DFT results

CdMn3Te4 (P-3m1), pressure: 3 GPa
functional: DFT (PBE)
remark: doubtful
density of states within about 0.2 eV of the Fermi level: 0.288 states/eV per atom
spin polarisation near the Fermi level: 10.78 %

ScTa (P4/mmm)
functional: MACE-MPA-0 (machine-learned potential)
lowest optical phonon at the zone centre (negative if imaginary): -31.30 cm⁻¹

ordered Ba0.5Sr0.5TiO3 (Fm-3m), applied [001]–[110] shear of +2.25%
functional: DFT (PBE)
mean electron effective mass: 0.59 m_e

trigonal tellurium, [1-100] axis strained uniaxially by +1%
functional: r2SCAN+D4
volume: 35 Å³/atom
measured: unstrained Te (P3121): volume = 33.99 Å³/atom (diffraction)

BAl3As4 (Amm2), +1.5% (100) biaxial strain
functional: GFN1-xTB (tight binding)
volume: 20 Å³/atom

Y2FeAlO6 (Fm-3m)
functional: DFT-LDA
net magnetic moment: 0.1 μB/atom

TiGeSi (C2/c), [001] axis strained uniaxially by -1%
functional: DFT (PBE)
volume: 15 Å³/atom

GeSiO4 (P21), +1.6% uniaxial strain along [001], other dimensions held
functional: PBE0@PBE
calculated smallest direct gap: 6.884 eV